Calculated properties

Ni2PClBr2, atomically thin sheet, uniaxial strain of +3% in the sheet plane, transverse to the shortest primitive vector | PBE | total magnetic moment per atom: 0.19 μB/atom
SiO2 [No. 15] | non-SCC DFTB (tight binding) | mean atomic volume: 13.9 Å^3/atom [experiment: volume 17.22 Å³/atom (diffraction)]
SnSi9 (tin silicide) [No. 82], with the lattice vectors of GeSi9 | r2SCAN | lowest optical phonon frequency at Γ (imaginary shown as negative): 130.1 cm^-1
Ti3MoCN3 [No. 38], (001)-plane biaxial strain: -1% | PBEsol | lattice parameter a: 2.965 Å | lattice parameter b: 5.938 Å | c-axis length: 8.561 Å | ρ_calc: 6.470 g/cm^3 | nearest-neighbor distance averaged over all atoms: 2.066 Å | shortest Mo–X distance (X in the first shell): 2.070 Å
SnGe3C4 [No. 12] | LDA | theoretical band gap: 0.24 eV
Ba4MgZnAs4 (barium magnesium zinc arsenide) [No. 23], (001)-plane biaxial strain: -2.25% | PBE | distance from As to its farthest first-shell neighbor: 2.668 Å | out-of-plane strain ε⊥ for the (001) orientation: 1.562 %
WMoO6 (tungsten molybdenum oxide) [No. 4] | PET-OMat-S (machine-learned potential) | mean atomic volume: 14.2 Å^3/atom
CdMnCl4 (cadmium manganese chloride), atomically thin sheet, uniaxial strain of +2% in the sheet plane, transverse to the shortest primitive vector | PET-OMat-S (machine-learned potential) | energy difference ΔE with respect to the unstrained lattice: 1.355 meV per atom | uniaxial stress (tension positive): 0.511 N/m
CdCl2 (cadmium chloride) [No. 166], (0001)-plane biaxial strain: +1% | PBE+D3 | mean atomic volume: 25.6 Å^3/atom [experiment: unstrained CdCl2 (R-3m): volume 24.94 Å³/atom (diffraction)]
Fe2Co2N [P4/mmm], -2.4% biaxial strain in the (001) plane | PBE | DOS within ~0.2 eV of EF: 0.957 states/eV per atom | spin polarisation near the Fermi level: -36.04 % | largest atomic spin magnetic moment: 2.212 μ_B | mean in-plane stress σ∥ (positive = tensile): -10.70 GPa
Fe2SSe [No. 99] | rVV10 (remark: doubtful) | elastic stiffness c13: 21.97 GPa | elastic stiffness c33: 42.62 GPa | elastic stiffness c44: 11.01 GPa | isotropic Poisson ratio (VRH): 0.270
rock-salt GeSe [Fm-3m] | r2SCAN | bulk modulus B0: 63 GPa [experiment: GeSe (Pnma): bulk modulus 37.9 GPa]
SnWO5 (tin tungsten oxide) [No. 25], pressurized to 8 GPa | LDA | DOS within ~0.4 eV of EF: 0.135 states/eV per atom
SrNaIn2 [Fm-3m], -0.8% uniaxial strain along [110] | WC | DOS within ~0.2 eV of EF: 0.526 states/eV per atom | average band velocity magnitude at EF: 7.985 10⁵ m/s
Cd3S2Te [No. 119] | Stillinger-Weber (force field) | bulk modulus B0: 53 GPa
InGaAl2Se6 (indium gallium aluminum selenide) [No. 146] | PBE | lattice parameter a: 6.634 Å | c-axis length: 17.88 Å | ρ_calc: 5.207 g/cm^3 | nearest-neighbor distance averaged over all atoms: 2.581 Å | shortest Se–X distance (X in the first shell): 2.553 Å | distance from Se to its farthest first-shell neighbor: 2.845 Å
TiMoN2 [P-6m2], -3% biaxial strain in the (10-10) plane | PBE | DOS within ~0.2 eV of EF: 0.375 states/eV per atom | average band velocity magnitude at EF: 2.362 10⁵ m/s | energy difference ΔE with respect to the unstrained lattice: 41.55 meV per atom | mean in-plane stress σ∥ (positive = tensile): -23.17 GPa
MoSSe [No. 186], biaxially strained by +2.4% in the (0001) plane, cell otherwise fixed | MACE-MPA-0+D3(BJ) (machine-learned potential) | energy difference ΔE with respect to the unstrained lattice: 18.26 meV per atom | mean in-plane stress σ∥ (positive = tensile): 6.006 GPa
InGaAlAs3 (indium gallium aluminum arsenide) [No. 156] | PBEsol (remark: without LO-TO splitting) | highest-frequency Γ mode without LO–TO splitting: 354 cm^-1
CSnO4 [C2] | mBJ | electron effective mass: 0.57 m_e
Ca2TiSnO6 (calcium titanium tin oxide) [No. 25] | rigid-ion Morse (force field) (remark: doubtful: the cell is unstable against strain in DFT) | Voigt–Reuss–Hill shear modulus: 99.29 GPa | E_Hill: 248.5 GPa | isotropic Poisson ratio (VRH): 0.251 | aggregate compressional wave velocity VP: 8.002 km/s | polycrystalline transverse sound velocity: 4.611 km/s | Debye temperature derived from elastic moduli: 662.4 K
TiCl2Br2 [No. 65] | PET-MAD-S 1.6+D3(BJ) (machine-learned potential) | mean atomic volume: 35.0 Å^3/atom
In4Ga3AlN8 (indium gallium aluminum nitride) [No. 6] | PBE | mean atomic volume: 13.7 Å^3/atom
Fe2AlO4 spinel [No. 227], (111)-plane biaxial strain: +0.75% | CHGNet 0.3.0 (machine-learned potential) (remark: doubtful: the cells may differ in a second way, such as a distortion that only some of them made, so their differences needn't come from the stated change) | energy difference ΔE with respect to the unstrained lattice: -7.128 meV per atom | mean in-plane stress σ∥ (positive = tensile): 0.151 GPa